Sr4N2ICl in R-3m
functional: r2SCAN+rVV10
electron density of states mass: 1.3 m_e
effective density of conduction states at 300 K: 3.6e+19 per cm³
distance to the next conduction band: 0.49 eV
hole mass: 13 m_e
hole density of states mass: 26 m_e
effective density of valence states at 300 K: 3.3e+21 per cm³

Bi2Pd(SeO3)4 in P21/c
functional: r2SCAN shifted to the HSE06 gap
onset of direct absorption at 1 per μm: 3.96 eV
computed onset above band gap: 0.10 eV
onset of direct absorption at 10 per μm: 4.91 eV
direct absorption at 589 nm: 0.00 per μm
efficiency of an ideal solar cell 0.5 μm thick by direct absorption: 0.1 %

Cs2SiF6 in Fm-3m
functional: r2SCAN
volume: 19.5 Å³/atom
experimental value: volume = 19.52 Å³/atom (diffraction)

Ti2AuC MAX phase
functional: r2SCAN
states at Fermi level with spin-orbit coupling: 0.81 per eV per atom

NaLiTl2I4 in P2/m
functional: r2SCAN+rVV10
formation energy: -1.04 eV/atom

BeZnGe2As4 in I-42m
functional: HSE06 + spin-orbit coupling
hole mass in the heaviest direction: 0.41 m_e
hole density of states mass: 0.25 m_e
effective density of valence states at 300 K: 3.2e+18 per cm³

RbNdP4O12 in P21/c
functional: r2SCAN
electrons per atom (filled shells, O 2p): 5.0
band centre from the valence band top (filled shells, O 2p): -2.57 eV

Y5ScCu4 in P4/mmm
functional: r2SCAN
log moment slope with log volume: 0.15
hydrostatic bulk modulus: 65.6 GPa